Computed values

When L10 NiCu in P4/mmm is calculated with PBE (remark: without LO-TO splitting), the highest zone-center phonon is 274 cm⁻¹.
When BiNbO$_{6}$Pb$_{2}$ in Amm2 (-3% biaxial strain in the (010) plane, other dimensions held) is calculated with mBJ, the theoretical smallest direct gap is 2.520 eV.
When chalcopyrite CuSe$_{2}$Tl is calculated with PET-OMat-S+D3(BJ) (machine-learned potential), the volume is 25.4 Å³ per atom. When CuSe2Tl (I-42d) is measured, the volume is 24.81 Å³/atom (diffraction).
We ran GFN1-xTB (tight binding) on WZ gallium(III) arsenide (-0.75% uniaxial strain along [11-20]) and found that its energy relative to the unstrained cell is 0.345 meV/atom and its uniaxial stress, positive in tension is -0.628 GPa.